Calculated properties

crystal & space group & system & method & volume [Å³ per atom] & experiment \\
\hline
wurtzite AlSb & P63mc & [0001] axis strained uniaxially by -2.25% & RPBE+D3 & 29.2 & unstrained AlSb (F-43m): volume 28.86 Å³/atom (diffraction) \\
tetragonal Al2MnNi & P4/mmm & - & MACE-MPA-0 (machine-learned potential) & 12.6 & - \\
tetragonal PbRu2SnO6 & P4/mmm & - & PBEsol & 12.1 & - \\
orthorhombic W3MoSe4Te4 & Pmm2 & [001] axis strained uniaxially by +1% & PBE+D3(BJ) & 22.4 & - \\
rhombohedral GeSi4 & R3m & [0001] axis strained uniaxially by +2% & PBEsol & 20.8 & - \\
tetragonal V4NbC5 & I4/mmm & - & PBE & 9.5 & - \\
K3NbO8 & I-42m & - & PBEsol & 14.8 & - \\
monoclinic Sc5Al3N8 & C2/m & - & r2SCAN & 10.3 & - \\